Calculated properties

Cu1 Mn1 O4 P1 (Cmcm) was studied in PBE+U, where its volume equals 11 Å³/atom.
SrCaZrTiO6 (I-4) was studied in rigid-ion Morse (force field), where its volume equals 13 Å³/atom.
Al1 B1 P2 (Amm2) was studied in PBE+D3(BJ), where its volume equals 19 Å³/atom.
ordered Cs0.6Rb0.4Br0.4I0.6 (I4/mmm) (+2.4% [001] uniaxial strain) was studied in PBE, where its volume equals 51 Å³/atom.
ordered Hf0.25Ti0.75O2 (C222) ((010) biaxial strain, ε = +4.5%) was studied in MACE-MPA-0+D3(BJ) (machine-learned potential), where its volume equals 13 Å³/atom.
CoPt2Ni3 (Cm) (+1.6% biaxial strain in the (100) plane) was studied in EAM (force field), where its volume equals 12 Å³/atom.
Cr1 N2 Nb1 (P4/mmm) was studied in PBEsol, where its volume equals 10 Å³/atom.
Experimentally, unstrained NiSi (Pnma) has a volume of 12.09 Å³/atom (diffraction). Within PET-MAD-S 1.6 (machine-learned potential), B31 NiSi ((010) biaxial strain, ε = -0.8%) is found to have a volume of 12 Å³/atom.
When unstrained K2SiF6 (Fm-3m) is measured, the volume is 14.95 Å³/atom (298 K, diffraction). Within PET-OMat-S (machine-learned potential), cubic K2SiF6 (Fm-3m) (+1% biaxial strain in the (001) plane) is found to have a volume of 16 Å³/atom.
Measurements on Ge1 Hf1 O4 (I41/a) find a volume of 10.34 Å³/atom (diffraction). Ge1 Hf1 O4 (R-3m) was studied in PBEsol, where its volume equals 10 Å³/atom.
Within AM05, Cd1 Pb1 Se1 Te1 (R3m) is found to have a volume of 28 Å³/atom.
Within PET-OMat-S (machine-learned potential), Fe1 Ni1 Pd1 Pt1 (Pmmm) (+1% [001] uniaxial strain) is found to have a volume of 14 Å³/atom.
Within optB88-vdW, Al2 As3 Ga1 (P3m1) is found to have a volume of 24 Å³/atom.
In the lab, unstrained CsLaNb2O7 (P4/mmm) shows a volume of 15.49 Å³/atom (296 K, diffraction). Dion–Jacobson layered perovskite CsLaNb2O7 (-1% [100] uniaxial strain) was studied in PBE, where its volume equals 16 Å³/atom.
ordered CsSn0.5Ge0.5Br3 (P4/mmm) was studied in PET-MAD-S 1.6 (machine-learned potential), where its volume equals 37 Å³/atom.
In experiments on unstrained C (Fd-3m), the volume is 5.67 Å³/atom (303 K, diffraction). 4H-C (+0.8% [0001] uniaxial strain) was studied in PBEsol, where its volume equals 6 Å³/atom.
Within PBEsol, InGaPAs (R3m) is found to have a volume of 24 Å³/atom.
Within PBE+U, B4 Li6 Ni1 O10 (P-1) is found to have a volume of 10 Å³/atom.
S1 Se1 W1 (P-3m1) was studied in rev-vdW-DF2, where its volume equals 20 Å³/atom.
As measured, InN (P63mc) has a volume of 15.39 Å³/atom (diffraction). wurtzite InN (P63mc) was studied in LAK, where its volume equals 16 Å³/atom.
As4 Ca2 Fe1 Mo1 (P-4m2) (P = 6 GPa) was studied in PET-OMat-S (machine-learned potential), where its volume equals 19 Å³/atom.
Experiment gives unstrained AgGaSe2 (I-42d) a volume of 24.26 Å³/atom (diffraction). Within PBEsol, chalcopyrite AgGaSe2 ((001) biaxial strain, ε = -2.4%) is found to have a volume of 24 Å³/atom.
Within PET-OMat-S (machine-learned potential), ordered Ge0.75Si0.25O2 (P2/m) is found to have a volume of 9 Å³/atom.
Within r²SCAN, F7 K2 Mn2 Rb1 (I4/mmm) ((001) biaxial strain, ε = +1%) (remark: not the ground state) is found to have a volume of 16 Å³/atom.